Crystal & Space group & Case & Method & Remark & Average volume per atom [Å3/atom] & experiment \\
\hline
CuSnO$_2$ & P4mm, tetragonal & - & LDA & doubtful: it relaxed to a cell whose proportions differ from the given one's by over 8% & 13.7 & - \\
chalcopyrite ZnGeAs2 & I-42d & +4.5% biaxial strain in the (001) plane & GGA-PBEsol & - & 23.4 & unstrained ZnGeAs2 (I-42d): volume = 22.40 Å³/atom (diffraction) \\
Pt$_2$MnO$_4$ & Fd$\bar{3}$m, cubic & - & PBE+U & - & 13.1 & - \\
In2NP & Pmc21 & - & PET-MAD-S 1.6 (machine-learned potential) & - & 20.1 & - \\